Calculated properties

HSE06+D3 predicts that rhombohedral indium monoselenide (+2% strain applied along the [1-100] axis) has an atomic volume of 30.4 A^3/atom.

PBEsol gives monoclinic Ti-V-Rh compound TiVRh (No. 13) an atomic volume of 14.0 A^3/atom.

r2SCAN+D3(BJ) predicts that cubic carbon diselenide (No. 205) (under 3 GPa pressure) has an atomic volume of 24.3 A^3/atom.

In experiments on V3B4 (Immm), the volume is 8.62 Å³/atom (295 K, diffraction). r2SCAN-L predicts that V3B4 (Immm) has an atomic volume of 8.5 A^3/atom.

optPBE-vdW predicts that hexagonal dihafnium selenide (No. 194) has an atomic volume of 21.2 A^3/atom.

HSE06 predicts that tetragonal magnesium scandium selenide (No. 111) has an atomic volume of 29.5 A^3/atom.

PBEsol gives MgCo2In (P4/mmm) an atomic volume of 13.8 A^3/atom.

r2SCAN predicts that Zr2SiC (P63/mmc) has an atomic volume of 16.2 A^3/atom.

r2SCAN gives BeHgCuS3 (Imm2) an atomic volume of 18.7 A^3/atom.

GFN1-xTB (tight binding) gives orthorhombic Ga5PAs4 (No. 44) an atomic volume of 23.7 A^3/atom.

HSE06 gives orthorhombic Cs2Ca2H2Cl3F (No. 63) an atomic volume of 26.0 A^3/atom.

r2SCAN+SOC gives trigonal CaGe2S3 (No. 164) an atomic volume of 21.1 A^3/atom.

PBEsol gives hexagonal La2Se2HF (No. 187) an atomic volume of 19.7 A^3/atom.

r2SCAN+rVV10 gives PbSnZnSe3 (I4mm) (at 1 GPa) an atomic volume of 25.1 A^3/atom.

r2SCAN gives trigonal PbSrSc4O8 (lead strontium scandium oxide) (No. 162) an atomic volume of 16.6 A^3/atom.

PBEsol predicts that orthorhombic ZrHfO4 (zirconium hafnium oxide) (No. 47) has an atomic volume of 12.5 A^3/atom.

PBEsol predicts that orthorhombic Pt-Ni compound Pt2Ni3 (No. 71) has an atomic volume of 12.4 A^3/atom.

PET-OMat-S (machine-learned potential) gives hexagonal Ti3ZrBi2P2 (titanium zirconium bismuth phosphide) (No. 187) (P3m1 ordered phase, 23% dissimilar pairs) an atomic volume of 19.8 A^3/atom.

LDA predicts that Heusler VFe2Al (biaxial ε_∥ = +1%, (001) plane) has an atomic volume of 11.0 A^3/atom.

r2SCAN predicts that CaFeIrGe2 (C2) has an atomic volume of 17.6 A^3/atom.

rVV10 predicts that monoclinic ZnNb2Se6 (zinc niobium selenide) (No. 12) has an atomic volume of 23.6 A^3/atom.

rev-vdW-DF2 gives monoclinic HfRe2S3Se2Te (No. 8) (biaxial ε_∥ = -1.6%, (001) plane) an atomic volume of 20.0 A^3/atom.

LDA predicts that trigonal HfCr3Al2C2 (hafnium chromium aluminum carbide) (No. 156) has an atomic volume of 11.8 A^3/atom.

SevenNet-l3i5+D3(BJ) (machine-learned potential) predicts that NaLaSn2O6 (P4/mmm) has an atomic volume of 13.4 A^3/atom.